Simulation summary

compound	space group	system	functional	remark	result	lab value
C6H6BIO2	P-1	at 1 GPa	r2SCAN+D3(BJ)	-	hole mass (harmonic mean over directions) 2.755 m_e	-
karrooite (MgTi2O5)	-	+1.8% shear strain between [010] and [100]	r2SCAN	-	hole mass (harmonic mean over directions) 1.078 m_e; energy relative to the unstrained cell 0.618 meV/atom; shear stress 0.996 GPa	-
1T-PtS2	P-3m1, #164	+1% biaxial strain in the (10-10) plane	GLLB-SC	-	hole mass (harmonic mean over directions) 0.591 m_e	-
WZ AlAs	-	-	rSCAN	-	hole mass (harmonic mean over directions) 0.332 m_e	-
KCdCO3Cl	P-6m2	-	SCAN	doubtful	hole mass (harmonic mean over directions) 5.080 m_e	-
BaRhO6I	P312, #149	-	r2SCAN+rVV10	-	hole mass (harmonic mean over directions) 4.074 m_e	-
NaLi2AgI4	Aem2, #39	-	PBEsol	-	hole mass (harmonic mean over directions) 1.058 m_e; shear modulus (Hill average) 3.45 GPa; Young's modulus (Hill average) 9.70 GPa; highest zone-centre vibration of the computed cell 308.9 cm⁻¹; energy relative to the I-42m order -0.615 meV/atom; Poisson's ratio (Hill average) 0.405	-
ordered MgGeP1.5As0.5	C2, #5	-	PBEsol+D3	-	hole mass (harmonic mean over directions) 0.243 m_e	-
Ruddlesden–Popper Sr3Ti2O7	I4/mmm	-	r2SCAN	-	hole mass (harmonic mean over directions) 1.402 m_e	-
K4AuI2Cl	P-1	-	PBEsol	doubtful	hole mass (harmonic mean over directions) 1.886 m_e	-
ordered AlP0.25As0.25Sb0.5	Cm, #8	-	PBEsol	-	hole mass (harmonic mean over directions) 0.222 m_e	-
SnCd4S3Se2	R3m, #160	-	optB88-vdW	-	hole mass (harmonic mean over directions) 0.391 m_e	-
BaZrN2	P4/nmm, #129	+1.5% uniaxial strain along [001]	r2SCAN	-	hole mass (harmonic mean over directions) 0.542 m_e; energy relative to the unstrained cell 1.093 meV/atom; uniaxial stress, positive in tension 1.385 GPa	-
CO2	Cmce	at 2 GPa	r2SCAN+rVV10	-	hole mass (harmonic mean over directions) 2.314 m_e	-
tetragonal CHN	I4mm	at 3 GPa	HSE06+D3	doubtful	hole mass (harmonic mean over directions) 2.057 m_e	-
rh-In2O3	-	+4.5% shear strain between [1-100] and [11-20]	BLYP	doubtful	hole mass (harmonic mean over directions) 1.567 m_e	-
PbZrO3	Amm2, #38	-1.5% uniaxial strain along [001]	AK13	-	hole mass (harmonic mean over directions) 0.757 m_e	-
double perovskite Ca3WO6	-	+1% biaxial strain in the (100) plane	PBEsol	doubtful	hole mass (harmonic mean over directions) 4.090 m_e	-
YLuO3	Pnma, #62	+3% biaxial strain in the (100) plane	PBEsol	-	hole mass (harmonic mean over directions) 0.975 m_e; energy relative to the unstrained cell 17.83 meV/atom; mean in-plane stress, positive in tension 7.182 GPa	-
Y6WS12	R-3, #148	-2.4% biaxial strain in the (0001) plane, other dimensions held	r2SCAN	-	hole mass (harmonic mean over directions) 0.670 m_e; energy relative to the unstrained cell 15.65 meV/atom; mean in-plane stress, positive in tension -4.635 GPa	-
Zn2CdO3	Cmc2_1, #36	-	LAK	-	hole mass (harmonic mean over directions) 0.469 m_e	-
C3H6CrN2O6	P2_1/m, #11	-	HSE06	doubtful	hole mass (harmonic mean over directions) 4.756 m_e	-
InTaP2O8	C2/m, #12	-	PBEsol	doubtful	hole mass (harmonic mean over directions) 2.365 m_e	-
C11H17NO3	P1	+1.5% uniaxial strain along [001], other dimensions held	r2SCAN+D3(BJ)	doubtful	hole mass (harmonic mean over directions) 4.694 m_e	-
Y3GaO6	Cmc2_1, #36	at 10 GPa	PBEsol	doubtful	hole mass (harmonic mean over directions) 1.790 m_e	-
Na3Mn2BiO6	C2, #5	-	r2SCAN	doubtful	hole mass (harmonic mean over directions) 1.927 m_e	-
Na3BrI2	Imm2	on the lattice of Ag3BrI2	TASK	-	hole mass (harmonic mean over directions) 1.682 m_e	-
Pb2YNbO6	C2/m, #12	-	r2SCAN	-	hole mass (harmonic mean over directions) 0.806 m_e; median energy of the optical transitions 6.275 eV	-
ordered H3In0.5Ga0.5NF3	Cm, #8	+2% biaxial strain in the (001) plane	r2SCAN	doubtful	hole mass (harmonic mean over directions) 4.354 m_e	-
orthorhombic FeSi2	-	+3% biaxial strain in the (100) plane, other dimensions held	GLLB-SC	-	hole mass (harmonic mean over directions) 0.244 m_e	unstrained FeSi2 (Cmce): hole mass 0.9 m_e (multi-band fit to Udono's measured conductivity)
BeCd3S4	I-42m	-1% uniaxial strain along [110]	TASK	-	hole mass (harmonic mean over directions) 0.494 m_e	-
Rb2PtBrCl2I	Amm2, #38	-	HSE06	doubtful	hole mass (harmonic mean over directions) 2.126 m_e	-